crystal, symmetry, case, theory, remark, result, measured
Li2ClF, P4/mmm, "+3% uniaxial strain along [100], other dimensions held", PET-OMAD-S (machine-learned potential), -, minimum optical phonon frequency ω_min at the Γ point (imaginary modes negative) -255.4 cm-1, -
zinc blende HgTe, -, -, PBE, doubtful, polycrystalline longitudinal sound velocity 2.629 km s⁻¹; polycrystalline shear wave velocity 1.296 km s⁻¹; Debye temperature Θ_D from the average sound velocity 130.1 K, "longitudinal speed of sound = 2.76 km/s (298 K), Debye temperature = 141.5 K"
hexagonal AsB, P6_3/mmc, -, rev-vdW-DF2, -, cell volume per atom 18.2 Å^3/atom, AsB (F-43m): volume = 13.63 Å³/atom (diffraction)
cubic ordered In0.75Ga0.25Sb, P-43m, -, PBE, -, enthalpy of formation -0.12 eV/atom, -
trigonal Ga2Ge2Te5, P-3m1, -, r2SCAN+SOC, doubtful: it includes the strain energy of another functional's geometry, enthalpy of formation -0.10 eV/atom, -
rhombohedral Ge5Si9, R3m, -, PET-MAD-S 1.6 (machine-learned potential), -, elastic constant C44 44.86 GPa; polycrystalline Poisson's ratio ν (Hill average) 0.243; Vickers hardness (empirical model) 7.590 GPa; polycrystalline longitudinal sound velocity 6.527 km s⁻¹; polycrystalline shear wave velocity 3.804 km s⁻¹; Debye temperature Θ_D from the average sound velocity 455.1 K, -
tetragonal O2Sn, P4_2/nmc, under an applied pressure of 2 GPa, PBEsol, -, "calculated direct gap E_g,dir 0.825 eV", O2Sn (P42/mnm): band gap = 3.6 eV (n-type)
tetragonal ordered In0.8Al0.2P0.2Sb0.8, P4mm, -, PBEsol, -, calculated VBM–CBM gap 0.00 eV, -